| compound | space group | case | method | remark | net spin moment [Bohr magnetons per atom] | measured |
|---|---|---|---|---|---|---|
| Ni5CoO8 | F-43m | - | r2SCAN meta-GGA | doubtful: the cells may be in different spin or electronic states, so their differences needn't come from the stated change | 0.75 | - |
| AuNi2Pd9 | P4/mmm | under 3 GPa pressure | mBEEF | - | 0.39 | - |
| CrRePt6 | P4/mmm | - | rMS-RPBEl | - | 0.54 | - |
| AgCo7Ta4 | R-3m | ε_[1-100] = -1%, uniaxial | HSEsol | - | 1.34 | - |
| MgMnCoPt | F-43m | - | DFT-LDA | - | 1.02 | - |
| L10 PtFe | - | under 8 GPa pressure | OFR2 | - | 1.61 | PtFe (P4/mmm) at ambient pressure: net moment = 1.7 μB/atom |
| Bi3Cd2MnS6 | C2/m | cell parameters taken from MnCo2Bi3S6 | DFT-LDA | - | 0.24 | - |
| Fe7LaO12 | Im-3 | - | MS-PBEl | - | 0.65 | - |
| Au2Cr | I4/mmm | uniaxially strained by +2.4% along [001], zero transverse strain | LDA (VWN) | - | 0.00 | - |
| Zn3Ni4Fe | P4/mmm | - | BEEF-vdW | - | 0.44 | - |
| NiCu2Co2 | P-1 | P-1 ordered phase, 50% dissimilar pairs | GGA-PBEsol | - | 0.72 | - |
| ZnMn3SeTe3 | P3m1 | cell parameters taken from Cd3ZnSeTe3 | HSE06 hybrid DFT | - | 1.88 | - |
| InAu2PdCo | P3m1 | uniaxially strained by +2% along [0001], zero transverse strain | GGA-PBEsol | - | 0.00 | - |
| Ni6SnMn | P4/mmm | - | rSCAN | - | 0.72 | - |
| HfMn2Ni9 | P4/mmm | +1.5% uniaxial strain along [100] | r2SCAN+rVV10 | - | 0.94 | - |
| V2WTaS8 | P3m1 | - | rVV10 | - | 0.15 | - |